LaCu2, (110) film, about 13 Å thick / vdW-DF-cx / calculated band gap E_g: 0.00 eV
FeGdC2 (Amm2) / HISS / calculated band gap E_g: 0.00 eV
ZnCdMgS3 (100) (Imm2), thickness t = 7.9 Å / HSE06 / calculated band gap E_g: 3.28 eV
MoTi2Ge2 (100) (P4/mbm), thickness t = 13.2 Å / HSE06 / calculated band gap E_g: 0.00 eV
ordered Na0.75Li0.25O (Cm) / r2SCANh / calculated band gap E_g: 3.73 eV
CoYSi (100) (P4/nmm), thickness t = 5.9 Å / HSE06 / calculated band gap E_g: 0.00 eV
Al2MgGeO6 (010) (C2/c), thickness t = 10.2 Å / r2SCAN / calculated band gap E_g: 2.73 eV
Ag3W5 (Immm) / r2SCAN+SOC / calculated band gap E_g: 0.00 eV
WS2O (P6/mmm) / r2SCAN / calculated band gap E_g: 0.00 eV
Ag4Au4Pd (100) (I4/mmm), thickness t = 8.6 Å / HSE06 / calculated band gap E_g: 0.00 eV
Bi2Se2Te (Immm) / HSE06 / calculated band gap E_g: 0.92 eV [measured: Bi2Se2Te (alloy, R-3m): band gap 0.25 eV (ARPES at 10-80 K)]
In2SeS4 (I4/m) / mBJ / calculated band gap E_g: 2.54 eV
V2Sr2O7 (110) (C2/m), thickness t = 5.9 Å / HISS+SOC / calculated band gap E_g: 5.74 eV [measured: bulk V2Sr2O7 (P-1): band gap 2.97 eV (powder, UV-visible absorption edge)]
TiGeO4 (I4_1/a) / HSE06 / calculated band gap E_g: 4.37 eV
TiHfWS6 (P312) / r2SCAN / calculated band gap E_g: 0.00 eV
SrPdSe2 (Cmcm) / evGW0@r2SCAN / calculated band gap E_g: 0.86 eV
Zn2PdBa (R3m) / rev-vdW-DF2 / calculated band gap E_g: 0.00 eV
AlIn4AsSb4 (I-4m2) / MS-B86bl / calculated band gap E_g: 0.00 eV
AlGa3N2As2 (010) (Cm), thickness t = 3.5 Å / r2SCAN+SOC / calculated band gap E_g: 2.53 eV
Sr2AgGe2 (C2/m) / HSE06 / calculated band gap E_g: 0.00 eV
ZrPdGe (Pnma), (010) surface, 7.9 Å film / r2SCAN+D3(BJ)-ATM / calculated band gap E_g: 0.00 eV
Ga2Co3Fe (101) (P4/mmm), thickness t = 5.4 Å / PBEsol+DMFT / calculated band gap E_g: 0.00 eV
Zr2Co3Si4 (Cmce), (110) surface, 9.6 Å film / HSE12 / calculated band gap E_g: 0.00 eV
weissbergite (TlSbS2), (001) facet, thickness t = 11.2 Å / r2SCAN / calculated band gap E_g: 1.70 eV [measured: bulk TlSbS2 (P-1): band gap 1.56 eV (300 K, indirect, reflectivity)]
La4Sb3Bi (I4/mmm) / HSE06 / calculated band gap E_g: 0.00 eV
hexagonal diamond Si (10-11) (P6_3/mmc), 4.4 Å thick hydrogen-passivated film / HSE06 / calculated band gap E_g: 2.44 eV [measured: bulk Si (4-layer polytype, P63/mmc): band gap 1.2 eV (optical transmission)]
PtBiS (P213), (001) surface, 6.3 Å film / PBEsol / calculated band gap E_g: 0.20 eV
Mo13W2 (110) (P-1), thickness t = 8.4 Å / HSE06 / calculated band gap E_g: 0.00 eV
Zn3Au3Ca (P6_3/m) / r2SCAN / calculated band gap E_g: 0.00 eV
Ga5Au2, (001)-cut slab, ~10 Å thick, indexed on the ordered crystal's axes / HSE06 / calculated band gap E_g: 0.00 eV
In5Cu2Sr (010) (C2/m), thickness t = 7.8 Å / HSE06 / calculated band gap E_g: 0.00 eV
NiRuSrO6 (11-20) (P312), thickness t = 10.0 Å / HSE06 / calculated band gap E_g: 1.67 eV